Calculated properties

LaOSe (space group Cmce), on the lattice of LaSO / r2SCAN meta-GGA / optical absorption threshold at 10 per micron: 2.417 eV / reflectance R at λ = 589 nm: 26.52 % / real refractive index (589 nm): 3.101 / extinction coefficient at 589 nm: 0.252 / real refractive index (193 nm): 2.458 / extinction coefficient at 193 nm: 1.264
Co7Al (space group Fm-3m), -0.8% biaxial strain in the (001) plane / SevenNet-l3i5 (machine-learned potential) / V/N: 11.0 Å^3/atom
Pb₄SSe₂Te (space group Imma), Imma order with 62% unlike pairs / DFT (PBEsol) / shear modulus (VRH average): 28.77 GPa / Young's modulus (Voigt–Reuss–Hill average): 72.83 GPa / largest normal-mode wavenumber at the simulation cell's Brillouin-zone center: 163.3 cm⁻¹ / energy relative to the ordered P2/m structure: 16.18 meV/atom / Poisson's ratio (Voigt–Reuss–Hill average): 0.266 / polycrystalline longitudinal elastic wave velocity vl: 3.321 km/s
CdPd₇ (space group Fm-3m), +2.4% biaxial strain in the (110) plane / GFN1-xTB (tight binding) / V/N: 16.3 Å^3/atom
CuMgScZn (space group P-43m) / PET-MAD-S 1.6 (machine-learned potential) / compression modulus: 65 GPa
Hf₂Si₄TiZr (space group Pm) / WC / density of electronic states g(E) within roughly 0.2 eV on either side of the Fermi level: 0.273 states/eV per atom
Cl₂I₂K₂Mg (space group I4/mmm), at 2 GPa / DFT (PBEsol) / V/N: 28.7 Å^3/atom
MnSb₄Se₇ (space group C2/m), spins 120° spiral / DFT (PBEsol) / largest single-site spin moment (m_max): 4.071 μ_B
FeMnSe3 (space group Cmc21) / SevenNet-l3i5 (machine-learned potential) / shear modulus (VRH average): 46.94 GPa / Young's modulus (Voigt–Reuss–Hill average): 120.0 GPa / Poisson's ratio (Voigt–Reuss–Hill average): 0.279 / polycrystalline longitudinal elastic wave velocity vl: 4.692 km/s / vt (polycrystal): 2.599 km/s / Debye temperature ΘD from the average sound velocity: 337.8 K
KScTe2 (space group P63/mmc) / DFT-LDA / orientationally averaged effective hole mass (harmonic average): 0.276 m₀
O₅PdRaSr₂ (space group Immm) / r2SCAN meta-GGA / V/N: 15.7 Å^3/atom
CaLuSSe (space group P4mm) / r2SCAN meta-GGA / calculated energy gap: 0.00 eV
Hf₂Se₇TeZr₂ (space group Cm), at 6 GPa / HSE06+D3(BJ) / V/N: 21.9 Å^3/atom
Ga₂Ge₂NY₂ (space group I4/mmm), at 5 GPa / r2SCAN meta-GGA / volume strain εV: -5.166 %
SSeW (space group P-6m2), +1% biaxial strain in the (0001) plane / optB88-vdW / calculated minimum direct band gap: 0.697 eV; vs measured: SSeW (alloy, P63/mmc): optical gap 1.77 eV (1 layer, micro-photoluminescence peak)
As₂CdCoMgO₈ (space group P1) / PBEsol+SOC / magnetic moment: 0.23 μB per atom
Pd₅Ti₃ (space group P4/mmm), at 5 GPa / r2SCAN+SOC / density of electronic states g(E) within roughly 0.2 eV on either side of the Fermi level: 0.614 states/eV per atom
Ru₃Ta (space group I4/mmm) / HSE06 hybrid DFT / density of electronic states g(E) within roughly 0.2 eV on either side of the Fermi level: 0.734 states/eV per atom / avg. Fermi velocity vF: 5.907 10⁵ m/s
AsB₄NP₂ (space group Pm) / GFN1-xTB (tight binding) / lowest optical phonon frequency at Γ (imaginary shown as negative): 170.4 cm⁻¹
Fe₂In₃ (space group P-3m1) / DFT (PBEsol) / V/N: 18.2 Å^3/atom
As₇B₆Sc (space group R3) / r2SCAN meta-GGA / V/N: 15.4 Å^3/atom
HfSSe (space group P6₃mc), +1.5% uniaxial strain along [1-100] / rev-vdW-DF2 / calculated energy gap: 0.65 eV
TaNbAsO7F (space group Amm2) / rMS-RPBEl / formation enthalpy: -2.03 eV atom⁻¹
ZnS (space group Pm-3m) / r2SCAN meta-GGA / density of electronic states g(E) within roughly 0.2 eV on either side of the Fermi level: 0.555 states/eV per atom / avg. Fermi velocity vF: 5.534 10⁵ m/s
Ba₃Cu₆Ge₂Si (space group C2/m), C2/m order with 56% unlike pairs / r2SCAN meta-GGA / formation enthalpy: -0.29 eV atom⁻¹
HfZrTi6Mn4 (space group I4/mmm) / TM (remark: doubtful: the average over energy may be far from the value at the Fermi level itself, and can even change the other way) / density of electronic states g(E) within roughly 0.4 eV on either side of the Fermi level: 1.197 states/eV per atom
Y3Au2Ag3 (space group P-62m) / PET-OMat-S (machine-learned potential) / formation enthalpy: -0.58 eV atom⁻¹
MgCd3Zn2Se6 (space group Cm), -1.5% biaxial strain in the (001) plane, other dimensions held / DFT (PBEsol) / average electron effective mass: 0.10 m₀
SrGeH6 (space group R-3m) / r2SCAN meta-GGA / compression modulus: 42 GPa
Ag₂Al₅Ti (space group I4/mmm) / MACE-MPA-0 (machine-learned potential) / shear modulus (VRH average): 42.94 GPa / Young's modulus (Voigt–Reuss–Hill average): 111.3 GPa / elastic constant C11: 159.0 GPa / elastic constant C12: 95.52 GPa / elastic constant C13: 67.66 GPa / elastic constant C33: 91.07 GPa
AsLuOV (space group Pmma) / B1WC / calculated energy gap: 1.13 eV
C3H6N8 (space group P-1), at 1.5 GPa / HSEsol (remark: doubtful) / orientationally averaged effective hole mass (harmonic average): 2.987 m₀